Calculated properties

| Formula | Symmetry | System | Method | Volume [Å^3/atom] | lab value |
|---|---|---|---|---|---|
| Ag2Al2Se3Te | C2 | - | PET-OMAD-S (machine-learned potential) | 25.5 | - |
| L12 CrPt3 | #221 | +2.25% isotropic strain within the (110) plane | r2SCAN | 15.2 | unstrained CrPt3 (Pm-3m): volume = 14.52 Å³/atom (diffraction) |